Computed values

rhombohedral Cs4CI3 (R-3m, #166), (01-12) face by DFT-r2SCAN → surface energy 0.14 J/m²
tetragonal Ga3CoCr5 (P4/nmm, #129) by DFT-r2SCAN → bulk modulus 106 GPa
tetragonal GaBe2CuTe4 (I-4, #82) by DFT-r2SCAN → density 5.53 g/cm³, energy above competing phases 14 meV/atom, cohesive energy 3.32 eV/atom
rhombohedral In2GdO4 (R-3m, #166) by DFT-r2SCAN → largest atomic moment 6.86 μB, magnetisation 0.00 T, lead of parallel spins over the best other order -5 meV per magnetic atom
tetragonal Al2CoMn (P4/mmm, #123), (103) face by DFT-r2SCAN → work function 4.39 eV
ZnGa2SiS6 (P-4) by r2SCAN+rVV10 → computed band gap 2.66 eV
cubic Cr4MnCu3O12 (Im-3, #204) by DFT-r2SCAN → volume 9.3 Å³ per atom
tetragonal MgAl2O4 (magnesium aluminate) (I-42d, #122), (110) face by DFT-r2SCAN → ionization potential 6.75 eV
cubic InCu5 (F-43m, #216) by the learned potential PET-MAD, at its own relaxed structure and not DFT's → volume in a learned potential, at its own relaxed structure 13.32 Å³ per atom, formation energy in a learned potential, at its own relaxed structures 0.056 eV per atom, energy above rivals in a learned potential, at its own relaxed structures 80 meV per atom
D019 Ni3Zr (P6_3/mmc, #194) by DFT-r2SCAN → volume 12.8 Å³ per atom [experimental value: volume = 13.13 Å³/atom (diffraction)]
tetragonal Ga7Pd2Fe (I4/mmm, #139) by DFT-r2SCAN → shear modulus 44 GPa, Young's modulus 115 GPa
orthorhombic TaRuK2O6 (Cmmm, #65) by DFT-r2SCAN → formation energy -2.15 eV per atom
tetragonal ScLa2O4 (I4/mmm, #139), nonmagnetic calculation by DFT-r2SCAN → formation energy -3.48 eV per atom
SiSe3 (P21/c) by r2SCAN+rVV10 → density 4.10 g/cm³, energy above competing phases 51 meV/atom, cohesive energy 3.56 eV/atom
monoclinic VB2O4 (Cc, #9) by r2SCAN+U → largest atomic moment 2.20 μB, magnetisation 0.00 T, lead of parallel spins over the best other order -19 meV per magnetic atom
tetragonal spinel copper chromite by r2SCAN+U → spin polarisation of a current along its best direction 0.00 %, largest altermagnetic splitting 0.00 eV, mean altermagnetic splitting 0.000 eV, lead of the best altermagnetic order over the best other -4.4 meV per magnetic atom